How well do first-principles methods describe Mn3(AsO4)2 (P21/c)?

Volume. Calculations give 13.17 Å³/atom with r²SCAN+U. Experiment gives 13.09 Å³/atom (296 K, diffraction).